- rhombohedral HfZr2Nb2N5 (R3m), (0001)-plane biaxial strain: -1.6%: MACE-MPA-0 (machine-learned potential) atomic volume 11.5 Å^3/atom
- tetragonal GaAlP2 (P-4m2), (001)-plane biaxial strain: -1%: GFN1-xTB (tight binding) atomic volume 21.7 Å^3/atom
- tetragonal KTlF4 (I4/mcm): SevenNet-0 (machine-learned potential) atomic volume 16.5 Å^3/atom
- rhombohedral Au2CuSn3 (R-3c), at 1.5 gigapascals: r²SCAN atomic volume 21.3 Å^3/atom
- tetragonal Ni6CuAl (P4/mmm): GGA-PBEsol atomic volume 10.7 Å^3/atom
- monoclinic HfTi3VN5 (Cm), (100)-plane biaxial strain: +2%: GGA-PBE atomic volume 10.2 Å^3/atom
- BaSrZr2O6 (R3m): MACE-MPA-0 (machine-learned potential) atomic volume 15.1 Å^3/atom
- hcp Au (P63/mmc): EAM (force field) atomic volume 16.8 Å^3/atom [experimental value: volume 17.77 Å³/atom (diffraction)]
- monoclinic LaLuO3 (C2/m): GGA-PBE atomic volume 14.6 Å^3/atom
- rhombohedral Hg3Zn2Se2Te3 (R3m): PET-OMAD-S (machine-learned potential) atomic volume 29.6 Å^3/atom
- trigonal CdMn3Te4 (P-3m1), ε_[11-20] = +1%, uniaxial: SevenNet-0 (machine-learned potential) (remark: not the ground state) atomic volume 24.8 Å^3/atom
- tetragonal CsSnIBr2 (P4/mmm): GGA-PBEsol atomic volume 41.3 Å^3/atom